Calculated properties

When HfTaAu (P4/nmm) is calculated with HSE06, the theoretical band gap is 0.00 eV.
We ran evGW@r2SCAN on KRbLaYTe2S2 (P2/m) and found that its theoretical band gap is 3.40 eV.
We ran HSE06 on MgZn4O5 (I4/mmm) (+1.5% biaxial strain in the (100) plane) and found that its theoretical band gap is 2.87 eV. When Mg0.2Zn0.8O (wurtzite, P63mc) is measured, the band gap is 3.58 eV (film, 300 K, UV-Vis transmittance and reflectance).
We ran vdW-DF2 on MgSnS3 (Pnma) (remark: doubtful: it relaxed to a cell whose proportions differ from the given one's by over 8%) and found that its theoretical band gap is 0.10 eV.
When SrAgO2 (P4/mmm) (+0.8% uniaxial strain along [001]) is calculated with r2SCAN+D4, the theoretical band gap is 0.00 eV.
When Sc$_{4}$SiSe$_{3}$ (I4/mmm) is calculated with HSE06, the theoretical band gap is 0.00 eV.
We ran r²SCAN on Ga$_{3}$AlAs$_{2}$Sb$_{2}$ (Pmm2) (ε$_{biax}$ = -0.8% in the (100) plane) and found that its theoretical band gap is 0.49 eV.
When Ti$_{2}$CoP (Amm2) is calculated with HSE06, the theoretical band gap is 0.00 eV.
We ran DSH+SOC on ordered LiCl$_{0.75}$Br$_{0.25}$ (Pm$\bar{3}$m) (ε$_{biax}$ = +2.4% in the (001) plane) and found that its theoretical band gap is 8.74 eV.
When MgZn$_{2}$F$_{6}$ (P$\bar{3}$1m) is calculated with HSE06, the theoretical band gap is 6.98 eV.
We ran HSE06 on Cu$_{2}$In$_{2}$STe$_{3}$ (C2) and found that its theoretical band gap is 1.02 eV.
When Mg$_{2}$CuInSe$_{4}$ (I$\bar{4}$2m) (constrained to the Mg$_{2}$CuGaSe$_{4}$ lattice) is calculated with HSE06, the theoretical band gap is 2.05 eV.
When Rb$_{2}$Ag$_{2}$SeTe (P$\bar{6}$m2) (ε$_{biax}$ = -3% in the (10$\bar{1}$0) plane) is calculated with ωB97X, the theoretical band gap is 4.72 eV.
We ran HSE06 on PbZnTe$_{2}$ (P3m1) and found that its theoretical band gap is 0.75 eV.
We ran AM05 on zinc-blende boron arsenide and found that its theoretical band gap is 1.11 eV. As measured, BAs (F-43m) has a band gap of 1.82 eV (zincblende).
When BeMg$_{4}$S$_{3}$Te$_{2}$ (R3m) is calculated with AM05, the theoretical band gap is 1.22 eV.
When TiSi2C3 (P3m1) (-2% uniaxial strain along [0001]) is calculated with PBEsol, the theoretical band gap is 1.22 eV.
When SrRhAs (P6$_{3}$/mmc) is calculated with HSE12s, the theoretical band gap is 0.00 eV.
We ran DD-r2SCANH on zinc telluride (P6$_{4}$22) and found that its theoretical band gap is 1.38 eV. In the lab, ZnTe (F-43m) shows a band gap of 2.3 eV (bulk).
When LaTi$_{2}$CoPd (I4mm) is calculated with MS-B86bl, the theoretical band gap is 0.00 eV.
When ZnAl2Te4 (P-42m) is calculated with HSE06, the theoretical band gap is 2.30 eV.
We ran vdW-DF-cx on FeCu$_{3}$ (P4/mmm) and found that its theoretical band gap is 0.00 eV.
When TaMoW$_{6}$ (Cmmm) is calculated with HSE06, the theoretical band gap is 0.00 eV.
We ran HSE06 on Ni2GeO4 (Fd-3m) and found that its theoretical band gap is 3.78 eV.